Within DFT-PBEsol, Co3Cu [I4/mmm] (-0.8% biaxial strain in the (110) plane) is found to have a density of states within about 0.2 eV of the Fermi level of 1.252 states/eV per atom, a mean Fermi velocity of 2.477 10⁵ m/s, a spin polarisation near the Fermi level of -74.04 %, a largest spin moment on one atom of 1.714 μB, an energy relative to the unstrained cell of 1.894 meV/atom and a mean in-plane stress, positive in tension of -3.163 GPa.

GeSiC2 [P-6m2] was studied in r2SCAN+D3(BJ), where its hole mass (harmonic mean over directions) equals 0.540 m_e.

Within DFT-PBE, TaVN2 [P4/mmm] is found to have a density of states within about 0.2 eV of the Fermi level of 0.584 states/eV per atom, a mean Fermi velocity of 5.041 10⁵ m/s, a spin polarisation near the Fermi level of 31.22 % and a largest spin moment on one atom of 1.425 μB.

TlInV2O6 [R-3] (R-3 order with 0% unlike pairs) was studied in DFT-PBE, where its energy relative to the R3 order equals 13.45 meV/atom.

Within DFT-PBE, Ta2TiVGe4 [P2/m] is found to have a density of states within about 0.2 eV of the Fermi level of 0.691 states/eV per atom, a spin polarisation near the Fermi level of 7.73 % and a largest spin moment on one atom of 0.934 μB.

tungsten disulfide [P63/mmc] (+1% uniaxial strain along [11-20]) was studied in PET-MAD-S 1.6+D3(BJ) (machine-learned potential), where its volume equals 18.1 Å³ per atom. As measured, unstrained WS2 (P63/mmc) has a volume of 17.68 Å³/atom (diffraction).

Within DFT-PBEsol, In2AlSb2As [P3m1] is found to have a shear modulus (Hill average) of 23.80 GPa, a Young's modulus (Hill average) of 61.59 GPa, an elastic constant C11 of 85.09 GPa, an elastic constant C12 of 35.62 GPa, an elastic constant C13 of 28.29 GPa and an elastic constant C33 of 93.73 GPa.

Within MACE-MPA-0 (machine-learned potential), ErP2 [P6/mmm] is found to have a lowest optical phonon at the zone centre (negative if imaginary) of 112.0 cm⁻¹.

HgZnS2 [P3m1] was studied in PET-OMat-S+D3(BJ) (machine-learned potential), where its formation energy equals -0.50 eV per atom.

Within DFT-PBEsol, Fe2PtNi2 [I4mm] is found to have a volume of 11.8 Å³ per atom.

InGa2As3 [I-4m2] (+1.2% biaxial strain in the (001) plane) was studied in DFT-PBEsol, where its volume equals 24.8 Å³ per atom.

MnCo2 [P-3m1] was studied in PET-OMat-S (machine-learned potential), where its formation energy equals 0.07 eV per atom.